First-principles data

AlFeCo2 (No. 225) by DFT-PBEsol → density of states within about 0.4 eV of the Fermi energy 0.465 states/eV per atom, spin polarization near the Fermi level -8.99 %, maximum site-projected spin moment 2.693 μ_B [observed: CoFe0.5Al0.5 (Pm-3m): ordered moment = 2.68 μB (film, 10 nm, for Fe, 300 K, XMCD sum rules)]
Ta2AlC MAX phase (P63/mmc) by DFT (r2SCAN) → density of states within about 0.4 eV of the Fermi energy 0.300 states/eV per atom
CoCrNb (No. 38) by SCAN+rVV10 → density of states within about 0.4 eV of the Fermi energy 1.132 states/eV per atom
Ta3Nb5P8 (Cm), neutral Nb vacancy (site 2 of 5), 32-atom cell by DFT-PBEsol → density of states within about 0.4 eV of the Fermi energy 0.398 states/eV per atom
Mo5W2Nb5 (No. 12), vanadium replacing niobium (next to 6 Mo, 6 Nb and 2 W), 1/15 substitution by hybrid DFT (HSE06) → density of states within about 0.4 eV of the Fermi energy 0.502 states/eV per atom
NbTi3Zr3N7 (No. 8), carbon replacing nitrogen (site 1 of 7), 1/21 substitution by DFT (r2SCAN) → density of states within about 0.4 eV of the Fermi energy 0.379 states/eV per atom
Nb4N5 (No. 87) by HSE12 → density of states within about 0.4 eV of the Fermi energy 0.148 states/eV per atom
Zn5Cu6Ge (No. 10) by DFT (r2SCAN) → density of states within about 0.4 eV of the Fermi energy 0.251 states/eV per atom